PBEsol gives the ordered Zr0.5Ti0.5O2 (1 0 0) surface (#119) (3.9 Å film) (remark: doubtful: it includes the strain energy of another functional's geometry) a γ_surf of 0.65 J m⁻².
rev-vdW-DF2 predicts that a sheet of AsGaSe2Te (Cm) (2 layers) has a calculated band gap Eg of 0.00 eV.
PBEsol gives a neutral La antisite on the Fe site in LaFeSi (#129) (24-atom cell) a mean radial displacement of the defect's first coordination shell (positive outward) of 0.437 Å and a largest host-atom relaxation distance of 0.473 Å.
PBEsol predicts that Sn2ZnO3 (#12) has a mean atomic volume of 16.0 Å3/atom.
HSE06@PBE gives the wurtzite GaAs (10-10) surface (#186) (3.5 Å film) a calculated band gap Eg of 2.42 eV. In the lab, bulk GaAs (zincblende, F-43m) shows a band gap of 1.42 eV (300 K, spectroscopic ellipsometry).
LDA predicts that the neutral Se vacancy (site 1 of 3) in TaWSSe3 (#156) (24-atom cell) (remark: doubtful) has a density of states N(E) averaged over approximately EF ± 0.4 eV of 0.330 states/eV per atom.
Buckingham (force field) predicts that TiO2 (#152) has a mean atomic volume of 21.4 Å3/atom. Experiment gives TiO2 (P42/mnm) a volume of 10.39 Å³/atom (300 K, diffraction).
LDA gives MgY2NiAg (Cmmm) a calculated band gap Eg of 0.00 eV.
PBE gives the (10-10) surface of Li2RhPtGa4 (R-3m) (5.0 Å film) a γ_surf of 0.92 J m⁻².
PBE predicts that MnFe2Pt4Ni5 (P4mm) (remark: doubtful: it includes the strain energy of another functional's geometry) has a ΔEf of -0.15 eV per atom.
HSE06@PBE predicts that the InAlO3 (11-20) surface (#160) (6.5 Å film) has an electron affinity χ of 4.52 eV.
LDA gives the ordered Zr0.5Ti0.5Si2 (1 1 0) surface (#12) (10.5 Å film) a density of states N(E) averaged over approximately EF ± 0.2 eV of 0.424 states/eV per atom.
optB86b-vdW gives a neutral S antisite on the Te site (next to 3 Sb) in a sheet of SnSb2S2Te2 (under -0.5% of biaxial strain in its plane, 28-atom cell, from the pure elements) (remark: doubtful: it includes the strain energy of another functional's geometry) a formation enthalpy of -0.41 eV.
PBE+D3(BJ) predicts that ZrSnS3Se (#156) has a calculated widest DOS gap near the Fermi level EF of 0.522 eV and a calculated energy of the lowest unoccupied state relative to the highest occupied state of 0.522 eV.
r2SCAN gives the (110) surface of L10 PdNi (P4/mmm) (5.6 Å film) a work function of 4.84 eV.
PBE gives the (110) surface of LiMg2Pt (Fm-3m) (11.3 Å film) (remark: doubtful: it includes the strain energy of another functional's geometry) a γ_surf of 1.07 J m⁻².
LDA (VWN) gives the (100) surface of NaZnSb (P4/nmm) (11.0 Å film) (remark: doubtful: it includes the strain energy of another functional's geometry) a γ_surf of 0.48 J m⁻².
PBE gives Ta2NbWC4 (#156) a density of states N(E) averaged over approximately EF ± 0.4 eV of 0.254 states/eV per atom.
PBE predicts that a Mo atom occupying a Ta lattice site (next to 6 Si, 2 Ta and 4 W) in Ta2WTiSi4 (#25) (1 in 8) has a density of states N(E) averaged over approximately EF ± 0.4 eV of 0.486 states/eV per atom.
PET-OMat-S (machine-learned potential) predicts that a neutral Ru antisite on the Ni site in RuNi2AgAl4 (#166) (32-atom cell, from the pure elements) has a formation enthalpy of -0.20 eV.
optB86b-vdW gives a 2D slab of orthorhombic GeS (1 layer) an electron affinity χ of 3.41 eV. In the lab, GeS (Pnma) shows an electron affinity of 4.11 eV (photoemission ionisation energy minus band gap).
r2SCAN predicts that the Pd4Se (0 0 1) surface (#114) (8.5 Å film) has a work function of 4.76 eV.
r2SCAN+rVV10 gives Cd3S2Se (#139) (remark: doubtful: the average over energy may be far from the value at the Fermi level itself, and can even change the other way) a density of states N(E) averaged over approximately EF ± 0.4 eV of 0.041 states/eV per atom.
PBEsol gives TiNbAlC (#187) a density of states N(E) averaged over approximately EF ± 0.4 eV of 0.354 states/eV per atom.
r2SCAN predicts that the neutral Cs vacancy in CsLaZnTe3 (#63) (36-atom cell, from the pure elements) (remark: doubtful: it includes the strain energy of another functional's geometry) has a formation enthalpy of 3.64 eV.
r2SCAN gives the neutral Sn vacancy in ordered Sn0.5Ge0.5O2 (#13) (24-atom cell) a mean radial displacement of the defect's first coordination shell (positive outward) of 0.025 Å and a largest host-atom relaxation distance of 0.186 Å.
PBE gives monoclinic WP2 a density of states N(E) averaged over approximately EF ± 0.2 eV of 0.297 states/eV per atom.
PBEsol predicts that the In (0 0 1) surface (#220) (3.9 Å film) has a work function of 4.35 eV. As measured, In (I4/mmm) has a work function of 4.12 eV.
SevenNet-l3i5+D3(BJ) (machine-learned potential) gives the neutral In vacancy (site 1 of 3) in In3GaTe2Se2 (#156) (32-atom cell, from the pure elements) a formation enthalpy of 1.73 eV.
vdW-DF-C09 gives Sb substituting for Sn in Na6ZnSn2 (C2/m) (25% Sb) a density of states N(E) averaged over approximately EF ± 0.4 eV of 0.230 states/eV per atom.
PBE0@PBE gives the (010) surface of Al3BP4 (Cm) (3.7 Å film) an electron affinity χ of 3.35 eV.
PBE predicts that the (0001) surface of geikielite (MgTiO3) (R-3) (9.2 Å film) (remark: doubtful: it includes the strain energy of another functional's geometry) has a γ_surf of 1.06 J m⁻².